Calculations on Li4OCl2 in I4/mmm with r²SCAN yield a bulk modulus of 44 GPa.
With r2SCAN+U, we obtain for orthorhombic Mg2HfV2O6 in Pnma, no. 62 a bulk modulus of 156 GPa.
With r²SCAN, we obtain for triclinic FeNb5O14 in P-1, no. 2 a bulk modulus of 154 GPa.
With r2SCAN+U, we obtain for triclinic VOF in P-1, no. 2 a bulk modulus of 169 GPa.
With r²SCAN, we obtain for FeO3 in Im-3 a bulk modulus of 163 GPa.
With r2SCAN+U, we obtain for orthorhombic NaCr2OF5 in Pmc21, no. 26 a bulk modulus of 73 GPa.
With r²SCAN, we obtain for tetragonal Sc2Sn in I4/mmm, no. 139 a bulk modulus of 70 GPa.
With r²SCAN, we obtain for orthorhombic Mn3B2 in Cmmm, no. 65 a bulk modulus of 137 GPa.
With r2SCAN+U, we obtain for triclinic Ni7Mn23O40 in P-1, no. 2 a bulk modulus of 173 GPa.
With r2SCAN+U, we obtain for orthorhombic Fe3Ti2O8 in Cmc21, no. 36 a bulk modulus of 150 GPa.
Calculations on orthorhombic CrB4 in Pnnm, no. 58 with r²SCAN yield a bulk modulus of 282 GPa. When CrB4 (Pnnm) is measured, the bulk modulus is 230 GPa (powder, high-pressure X-ray diffraction).
Calculations on tetragonal Ti2VGa in P4/mmm, no. 123 with r²SCAN yield a bulk modulus of 117 GPa.
Calculations on hexagonal Ti2Cr2GaC3 in P63/mmc, no. 194 with r²SCAN yield a bulk modulus of 183 GPa.
Calculations on B2 CoGa in Pm-3m, no. 221 with r²SCAN yield a bulk modulus of 186 GPa.
Calculations on cubic PaSc3Ir4Sb4 in P-43m, no. 215 with r²SCAN yield a bulk modulus of 134 GPa.
Calculations on hexagonal NaCrTe2 in P63mc, no. 186 with r²SCAN yield a bulk modulus of 39 GPa.